compound  space group  case  method  remark  result  observed
orthorhombic Ca₃OSi  No. 74  [010] axis strained uniaxially by +0.5%  DFT (r2SCAN)  -  strain energy per atom 0.164 meV/atom; axial stress under uniaxial loading (tensile positive) 0.613 GPa  -
orthorhombic BaMg₂Pd  No. 63  -  GAM  doubtful: it includes the strain energy of another functional's geometry  formation energy -0.19 eV atom⁻¹  -
orthorhombic MgSe₂Sn₂Te  No. 42  -  PET-OMat-S (machine-learned potential)  -  formation energy -0.57 eV atom⁻¹  -
triclinic Br₂₂C₁₀  No. 2  -  HSE06+D3(BJ)  -  Poisson's ratio (Voigt–Reuss–Hill average) 0.299  -
trigonal PS₂  No. 164  -  DFT (LDA)  -  volume per atom 17.1 A^3/atom  -
B2 CoFe  No. 221  -  DFT (PBEsol)  without LO-TO splitting  maximum zone-center phonon frequency (no LO-TO splitting) 258 cm⁻¹  -
4H-zinc monosulfide  -  (11-20)-plane biaxial strain: -0.5%  hybrid DFT (HSE06)  doubtful: the reference from which the result counts may be unsound  out-of-plane strain normal to (11-20) 0.687 %  -
rhombohedral CaO₈Rb₂Se₂  No. 166  (0001)-plane biaxial strain: -2.25%  DFT (PBEsol)  -  volume per atom 15.0 A^3/atom  -
tetragonal Ag₅Cu  No. 123  -  MACE-MPA-0 (machine-learned potential)  without LO-TO splitting  maximum zone-center phonon frequency (no LO-TO splitting) 171 cm⁻¹  -
C6H9N3S2  P21  -  r²SCAN+D3(BJ)  -  a 6.104 angstrom; unit cell dimension b 7.444 angstrom; lattice parameter c 10.18 angstrom; density 1.344 g/cm3; average distance from each atom to its closest neighbor 1.177 angstrom; β (conventional cell) 91.18 degrees  -
hexagonal Ag₂GeNa₂Sn  No. 187  -  DFT (r2SCAN)  -  589 nm reflectivity 68.89 %; refractive index at 589 nm 1.879; k at 589 nm 3.984; refractive index at 193 nm 0.793; k at 193 nm 1.573  -
wurtzite aluminum monophosphide  No. 186  (0001)-plane biaxial strain: -1.5%  DFT (LDA)  -  hole effective mass (harmonic mean over directions) 0.438 m₀; strain energy per atom 5.891 meV/atom; mean in-plane stress σ_∥ (positive = tensile) -3.092 GPa  -
tetragonal Fe₃Mn₃Ni₂Pt₂  No. 99  pressure: 1.5 GPa  hybrid DFT (HSE06)  -  calculated E_g 0.00 eV  -
orthorhombic Tilden's reagent  No. 62  -  HSE06+D3(BJ)  -  calculated minimum direct energy gap 2.938 eV  -
monoclinic Ag₂MgSSnTe₃  No. 9  in the unit cell of Ag₂CdSnSTe₃  HISS  -  calculated minimum direct energy gap 1.203 eV  -
RhSn2  I4/mcm  +2% biaxial strain in the (001) plane  DFT (PBEsol)  -  calculated E_g 0.00 eV  unstrained RhSn2 (C16, I4/mcm): band gap 0 eV (a metal, no gap)
tetragonal Cl₄F₂K₂Te  No. 139  -  WC  doubtful: it includes the strain energy of another functional's geometry  formation energy -1.66 eV atom⁻¹  -
InAl4BAs6  Cm  -  DFT (LDA)  -  formation energy -0.22 eV atom⁻¹  -
AgZnGaSe3  Cm  +0.5% uniaxial strain along [010]  DFT (r2SCAN)  -  volume per atom 24.2 A^3/atom  -
triclinic C₆H₈N₁₀O₁₀  No. 2  pressure: 1.5 GPa  rVV10  -  volume per atom 9.3 A^3/atom  C6H8N10O10 (P-1) at ambient pressure: volume 10.11 Å³/atom (173 K, diffraction)
MnNi2Al5  I4/mmm  -  MACE-MPA-0 (machine-learned potential)  -  lowest zone-centre optic mode frequency (negative when imaginary) 120.7 cm⁻¹  -
rhombohedral Ag₃CuSe₂  No. 155  -  HSE03  -  calculated minimum direct energy gap 0.606 eV  -
K2HgSe2  C2/m  -  DFT (r2SCAN)  -  density 3.889 g/cm3; average distance from each atom to its closest neighbor 2.793 angstrom; a 16.80 angstrom; unit cell dimension b 4.804 angstrom; lattice parameter c 4.697 angstrom; mean K-site bond distance (CN = 8) 3.631 angstrom  -
tetragonal Hf₃Ni  No. 139  -  DFT (LDA)  -  average DOS within approximately ±0.2 eV of the Fermi level 1.148 states/eV per atom  -
tetragonal O₄UY  No. 141  -  MS1  doubtful  average DOS within approximately ±0.4 eV of the Fermi level 0.626 states/eV per atom; electron spin polarization in an energy window around E_F 90.10 %  -
tetragonal AuCo₄Sn₅  No. 123  -  BEEF-vdW  -  average DOS within approximately ±0.2 eV of the Fermi level 0.747 states/eV per atom; electron spin polarization in an energy window around E_F -42.39 %; largest single-site spin moment (m_max) 0.713 μB  -
HfScCu2Si2  P21/m  +2.4% biaxial strain in the (100) plane  DFT (r2SCAN)  doubtful  strain energy per atom 15.46 meV/atom  -
Ba3PbO5  P-43m  -  DFT (PBEsol)  without LO-TO splitting  maximum zone-center phonon frequency (no LO-TO splitting) 531 cm⁻¹  -
AgCuHgSnSe4  C2  -  DFT (r2SCAN)  -  volume per atom 26.4 A^3/atom  -
rhombohedral Ge₃Si₁₀Sn  No. 160  -  hybrid DFT (HSE06)  doubtful: it includes the strain energy of another functional's geometry  formation energy 0.06 eV atom⁻¹  -
trigonal GST147  -  +1.5% shear, axes [0001] and [1-100]  hybrid DFT (HSE06)  -  calculated E_g 0.54 eV  GeSb4Te7 (amorphous): optical gap 0.5 eV (film, optical transmission)
rhombohedral CsSScSe  No. 160  -  DFT (PBEsol)  without LO-TO splitting  maximum zone-center phonon frequency (no LO-TO splitting) 298 cm⁻¹  -